First-principles data

At the Boltzmann equation in r2SCAN, with Cl's mass set to 111.2 level, Ca2NCl (R-3m, rhombohedral) (temperature: 300, grain: 20, mass of: Cl, mass: 111.2) shows a mean lattice thermal conductivity in grains of 20 nm at 300 K by the Boltzmann equation in r2SCAN, with one element's mass changed of 2.80 W/(m K).
At the strained cells' stresses (r2SCAN+rVV10) level, orthorhombic MgGeN2 (Pna21) shows a longitudinal modulus, as AMSET was given it of 292 GPa.
At the r2SCAN level, Cu2ZnSiTe2S2 (C2, monoclinic) shows an electron-phonon coupling λ with 0.1 holes per atom in r2SCAN of 0.26, a logarithmic mean energy of the phonons that couple with 0.1 holes per atom in r2SCAN of 13.3 meV, a superconducting temperature by anisotropic theory with 0.1 holes per atom in r2SCAN of 0.0 K and a superconducting temperature with 0.1 holes per atom in r2SCAN of 0.0 K.
According to r2SCAN+rVV10, the (010) surface of BeSnAsP (Cc) has a surface energy of 1.04 J/m².
According to Boltzmann equation in r2SCAN, CaHgZn2S4 (I-42m, tetragonal) has a share of the lattice thermal conductivity that is tunnelling between modes at 300 K by the Boltzmann equation in r2SCAN of 10.44 %, a ratio of the best direction's lattice thermal conductivity to the worst's at 300 K by the Boltzmann equation in r2SCAN of 1.46, a lattice thermal conductivity in r2SCAN at 300 K in the worst direction of 1.28 W/(m K), a mean width of the phonons, as a share of their frequency, at 300 K by the Boltzmann equation in r2SCAN of 3.00 % and a mean lattice thermal conductivity at 300 K by the Boltzmann equation in r2SCAN of 1.68 W/(m K).
At the r2SCAN level, CsCrN2 (Fd-3m, cubic) shows a formation energy of -0.57 eV per atom.
According to r2SCAN+rVV10, Ag2InGaTe4 (I-4) has a lattice thermal conductivity in its best direction at 300 K by the Boltzmann equation in r2SCAN of 1.48 W/(m K).
At the r2SCAN level, Pd6Ag3Sb (C2/m, monoclinic) shows a shear modulus of 39 GPa and a Young's modulus of 109 GPa.
According to r2SCANh, Ba2Ge3O8 (C2/m) (remark: without LO-TO splitting) has a highest zone-center phonon of 722 cm⁻¹.
Experiment gives Fe2SiO4 (Pnma) a volume of 10.98 Å³/atom (diffraction). At the r2SCANh level, Fe2SiO4 (Pnma) shows a volume of 10.8 Å³ per atom.
According to r2SCAN+rVV10, AgMg2GaTe4 (Pmn21, orthorhombic) has a density of 4.80 g/cm³, an energy above competing phases of 17 meV/atom and a cohesive energy of 3.13 eV/atom.
According to r2SCAN+rVV10, BaAg3Al2 (P6/mmm, hexagonal) has a shear modulus of 13 GPa and a Young's modulus of 36 GPa.